Calculated properties

We ran the study of doping limits (r2SCAN, against HSE06's band edges) on MgZn3Te4 in I-42m and found that its p-type doping limit above the valence-band top is -0.27 eV, its n-type doping limit below the conduction-band bottom is 0.33 eV and its higher doping limit is 0.33 eV. We ran r2SCAN+rVV10 on the (011) face of CsCdZn3Ga3Al2Te3Se9 in P1, No. 1 and found that its surface energy is 0.51 J/m². When PdGa2 in Im-3m, No. 229 is calculated with DFT (r2SCAN), the bulk modulus is 111 GPa. We ran r2SCAN+U, scaled to measurement on MgZnSiO4 in Pnma, No. 62 (ion: Mn2+, site: Zn) and found that its energy of Mn²⁺'s emission from r2SCAN+U is 1.73 eV. We ran r2SCAN+D3 on KNa(HNO3)4(NO3)2 in P1 and found that its magnetic moment is 0.00 μB per atom. We ran HSEsol on calcium orthostannate (Ca2SnO4) in Pbam, No. 55 and found that its formation energy is -2.63 eV per atom. We ran DFT (r2SCAN) on the (211) face of Ti2RuOs in Fm-3m, No. 225 and found that its surface energy is 3.19 J/m². We ran DFT (r2SCAN) on the (001) surface of Ho3CoI3 in P21/m and found that its adsorption energy of whole H2 in r2SCAN is -0.06 eV. We ran hybrid DFT (HSE06) on SmScSeS2 in Pna2_1, No. 33 (remark: 4f levels left out) and found that its calculated least direct gap is 2.66 eV and its calculated band gap with spin-orbit coupling is 2.54 eV. When LiBaCdInSe4 in I-4, No. 82 is calculated with DFT (r2SCAN), the electronic permittivity by r2SCAN is 5.76. When Sc3CrC3 in Cmcm, No. 63 is calculated with DFT (r2SCAN), the density is 3.95 g/cm³, the energy above competing phases is 20 meV/atom, the cohesive energy is 6.01 eV/atom and the states at Fermi level is 0.34 per eV per atom. When the (001) face of Mg13Ni4VO18 in P4/nmm, No. 129 is calculated with the study of adsorption in HSE06 (starting from r2SCAN's structures), the adsorption energy of CO by HSE06 is -1.09 eV, the adsorption energy of H2O by HSE06 is -0.54 eV and the adsorption energy of CO less that of H2O by HSE06 is -0.55 eV. When PrFeB4 in I4/mmm is calculated with DFT (r2SCAN), the density is 6.09 g/cm³, the energy above competing phases is 39 meV/atom and the states at Fermi level is 0.20 per eV per atom. We ran band alignment in G0W0 (on r2SCAN's bands) on the (010) face of bismuth oxyiodate (BiO(IO3)) in Pca2_1, No. 29 and found that its ionisation energy by G0W0 is 7.17 eV and its electron affinity by G0W0 at the most stable face is 3.20 eV. We ran DFT (r2SCAN) on the (010) face of Ho3Cu3AlSi2 in Amm2, No. 38 and found that its work function is 3.05 eV. We ran PBE0 on BaSc2O4 in Cmcm, No. 63 and found that its calculated least direct gap is 4.99 eV, its calculated band gap with spin-orbit coupling is 4.94 eV, its density is 5.15 g/cm³ and its energy above competing phases is 90 meV/atom. When L12-ordered CoPt3 is calculated with DFT (r2SCAN), the volume is 14.5 Å³ per atom. Measurements on CoPt3 (Pm-3m) find a volume of 14.06 Å³/atom (diffraction). We ran r2SCAN+rVV10 on potassium trichlorostannate (KSnCl3) in P2_12_12_1, No. 19 and found that its density is 3.01 g/cm³ and its cohesive energy is 3.33 eV/atom. We ran r2SCAN+rVV10 on carbon dioxide (CO2) in Cmce, No. 64 and found that its density is 1.81 g/cm³, its energy above competing phases is 9 meV/atom and its cohesive energy is 5.84 eV/atom. When CO2 (solid, Pa-3) is measured, the density is 1.6 g/cm³. When CoNb4S9 in Cm, No. 8 is calculated with r2SCAN+rVV10, the density is 3.80 g/cm³, the energy above competing phases is 204 meV/atom, the cohesive energy is 5.22 eV/atom and the states at Fermi level is 0.23 per eV per atom. We ran hybrid DFT (HSE06) on Ti16Ge8O47Se in P1, No. 1 and found that its magnetic moment is 0.00 μB per atom. When PtPb in P6_3/mmc, No. 194 is calculated with DFT (LDA), the volume is 21.4 Å³ per atom. Experimentally, PtPb (P63/mmc) has a volume of 21.49 Å³/atom (diffraction). When Cs2NaGdHF5 in P3m1, No. 156 is calculated with DFT (r2SCAN), the formation energy is -3.02 eV per atom. We ran DFT (r2SCAN) on YTi2O4 in Cmcm, No. 63 and found that its magnetic moment is 0.00 μB per atom. When the (12-32) face of Lu2OsAl3 in R-3m, No. 166 is calculated with DFT (r2SCAN), the surface energy is 1.69 J/m². We ran DD-RSH-CAM with spin-orbit coupling on sodium niobate (NaNbO3) in P2_12_12_1, No. 19 and found that its calculated band gap is 4.74 eV. When NaNbO3 (Pbcm) is measured, the optical gap is 3.5 eV (at an unstated temperature, by electron energy-loss spectroscopy, on a polycrystal). We ran DFT (r2SCAN) on Ni6Zn2C in P4/mmm and found that its density is 8.61 g/cm³, its energy above competing phases is 63 meV/atom, its cohesive energy is 4.38 eV/atom and its states at Fermi level is 0.18 per eV per atom. We ran DFT (r2SCAN) on the (02-21) face of Pd4Ge3As9 in R3, No. 146 and found that its adsorption energy of whole H2S in r2SCAN is -0.41 eV. We ran r2SCAN, with faces that a learned potential relaxed and DFT didn't on rhombohedral perovskite lanthanum aluminate and found that its formation energy of a 5 nm particle, from slabs that a learned potential relaxed and DFT didn't is -3.463 eV per atom. We ran r2SCAN+U on Sr3Fe2O7 in I4/mmm, No. 139 (remark: the magnetic order is undecided) and found that its magnetic moment is 0.67 μB per atom. We ran DFT (r2SCAN) on Sc2CO in P-6m2, No. 187 and found that its density is 3.48 g/cm³, its energy above competing phases is 178 meV/atom and its states at Fermi level is 0.01 per eV per atom. We ran DD-RSH-CAM with spin-orbit coupling on HgCdSi2As4 in Pc, No. 7 and found that its calculated excess of the least direct gap over the band gap by DD-RSH-CAM is 0.00 eV.